With GGA-PBEsol, we obtain for TaIrNi in P6$_{3}$/mmc an average DOS within approximately ±0.2 eV of the Fermi level of 0.267 states/eV per atom, a Voigt–Reuss–Hill shear modulus of 109.3 GPa, a modulus of elasticity (Hill average) of 291.6 GPa, a second-order elastic constant C$_{11}$ of 468.9 GPa, a second-order elastic constant C$_{12}$ of 278.5 GPa and a second-order elastic constant C$_{13}$ of 139.1 GPa.

Calculations on CsRbWF6 in P3m1 with GGA-PBEsol yield an average DOS within approximately ±0.2 eV of the Fermi level of 1.759 states/eV per atom, a Voigt–Reuss–Hill shear modulus of 10.06 GPa, a modulus of elasticity (Hill average) of 26.47 GPa, a Poisson's ratio ν$_{H}$ in the Hill approximation of 0.315, a polycrystalline longitudinal sound velocity of 2.637 km s⁻¹ and a transverse acoustic velocity v$_{T}$ in polycrystalline form of 1.370 km s⁻¹.

With AM05, we obtain for Lu$_{2}$AuCuGe$_{2}$ in P3m1 an average DOS within approximately ±0.2 eV of the Fermi level of 0.159 states/eV per atom.

Calculations on β-MoNi$_{4}$ with GGA-PBEsol yield an average DOS within approximately ±0.2 eV of the Fermi level of 1.030 states/eV per atom.

Calculations on MnCoNiMg in F-43m with r2SCAN+rVV10 yield an average DOS within approximately ±0.2 eV of the Fermi level of 0.739 states/eV per atom, a mean Fermi velocity ⟨v$_{F}$⟩ of 2.470 10⁵ m/s, a spin polarisation near the Fermi level of -30.12 % and a max. atomic spin moment m$_{s}$ of 3.401 μB.

With WC+SOC, we obtain for PtIn2 in Fm-3m (+0.75% uniaxial strain along [110]) an average DOS within approximately ±0.2 eV of the Fermi level of 0.389 states/eV per atom and a mean Fermi velocity ⟨v$_{F}$⟩ of 10.83 10⁵ m/s.

With GGA-PBEsol, we obtain for Hf$_{2}$NbCN$_{2}$ in I4mm an average DOS within approximately ±0.2 eV of the Fermi level of 0.292 states/eV per atom, a Voigt–Reuss–Hill shear modulus of 177.4 GPa, a modulus of elasticity (Hill average) of 440.5 GPa, a second-order elastic constant C$_{11}$ of 506.6 GPa, a second-order elastic constant C$_{12}$ of 249.4 GPa and a second-order elastic constant C$_{13}$ of 109.0 GPa.

Calculations on Sc$_{4}$ZrRh in P4/mmm with r2SCAN+SOC yield an average DOS within approximately ±0.2 eV of the Fermi level of 1.163 states/eV per atom.

When unstrained Mn2As (P4/nmm) is measured, the ordered moment is 3.5 μB (for Mn, neutron powder diffraction). Calculations on Mn$_{2}$As in P4/nmm ([100] axis strained uniaxially by +3%) with DFT-LDA yield an average DOS within approximately ±0.2 eV of the Fermi level of 1.001 states/eV per atom, a spin polarisation near the Fermi level of -33.61 % and a max. atomic spin moment m$_{s}$ of 3.222 μB.

With HSE, we obtain for AlPtCu4 in F-43m (on the lattice of MgPtCu4) an average DOS within approximately ±0.2 eV of the Fermi level of 0.273 states/eV per atom.

Calculations on Si$_{2}$GeC in Cm with LAK yield an average DOS within approximately ±0.2 eV of the Fermi level of 0.279 states/eV per atom and a mean Fermi velocity ⟨v$_{F}$⟩ of 8.872 10⁵ m/s.

Calculations on VIr$_{3}$ in Pm$\bar{3}$m ([001] axis strained uniaxially by +3%) with optB88-vdW yield an average DOS within approximately ±0.2 eV of the Fermi level of 0.607 states/eV per atom, a mean Fermi velocity ⟨v$_{F}$⟩ of 4.564 10⁵ m/s and a uniaxial tensile stress (negative in compression) of 11.56 GPa.